formula, space group, case, measured, method, remark, phonon resistivity ρph perpendicular to c at room temperature [μΩ-cm], c-axis electron-phonon resistivity at room temperature [μΩ-cm], EPC constant λ, electronic mean free path ℓ at room temperature [nm]
BaAu₅, P6/mmm, -, -, DFT (r2SCAN), -, 45.75, 16.57, 0.737, 5.158
sudburyite (palladium antimonide), -, -, -, DFT (PBEsol), -, 13.83, 15.93, 0.518, 7.615
γ-molybdenum monocarbide, -, pressurized to 10 GPa, "MoC (fcc, Fm-3m) at ambient pressure: resistivity 49 μΩ cm; MoC (phase not stated) at ambient pressure: electron–phonon coupling constant 0.67", DFT (r2SCAN), -, 6.962, 8.856, 0.176, 24.89
TiTaC2, P4/mmm, on the lattice of ZrTaC2, -, DFT (r2SCAN), -, 35.96, 30.96, 0.850, 3.092
VNbN₂, P-6m2, -, -, DFT (r2SCAN), -, 22.62, 21.30, 0.203, 11.61
Ta₂RhAl₅, P4/mmm, constrained to the W₂RhAl₅ lattice, -, DFT (PBEsol), -, 44.80, 38.83, 0.510, 4.714
AlB2-type ZrB2, P6/mmm, -, "resistivity 9.2 μΩ cm (298 K), resistivity 10 μΩ cm (AlB2-type hexagonal, ceramic, 300 K, four-probe ac resistivity)", DFT (PBEsol), -, 4.494, 5.645, 0.115, 50.83
vanadium, Im-3m, biaxially strained by -1% in the (001) plane, "unstrained V (Im-3m): resistivity 19.5 μΩ cm, resistivity 20 μΩ cm (293 K); unstrained V (bcc, Im-3m): electron–phonon coupling constant 0.6", DFT (r2SCAN), doubtful, 28.99, 29.48, 1.868, 1.387
rock-salt tin arsenide, Fm-3m, [001] axis strained uniaxially by +2%, "unstrained SnAs (Fm-3m): resistivity 50 μΩ cm (298 K), electron–phonon coupling constant 0.66 (single crystal, by McMillan's formula, inverted McMillan equation from Tc and calorimetric Debye temperature)", DFT (PBEsol), -, 7.972, 10.54, 0.532, 11.04
Li, Im-3m, "-2.25% biaxial strain in the (111) plane, other dimensions held", "unstrained Li (Im-3m): resistivity 8.55 μΩ cm (DC), resistivity 9.35 μΩ cm (298 K); unstrained Li (phase not stated): electron–phonon coupling constant 0.25 (point-contact (transport-like) lambda, free-electron model, point-contact spectroscopy)", DFT (r2SCAN), -, 10.12, 10.83, 0.471, 12.53
NaAg₂, Fd-3m, biaxially strained by +1% in the (001) plane, -, DFT (PBEsol), -, 5.385, 5.398, 0.186, 26.35
NbSiAs, P4/nmm, biaxially strained by -2.4% in the (001) plane, unstrained NbSiAs (P4/nmm): resistivity 410 μΩ cm (300 K), DFT (PBEsol), "doubtful: the k-mesh, or the interpolation on it, may be too coarse", 24.62, 42.02, 0.129, 19.22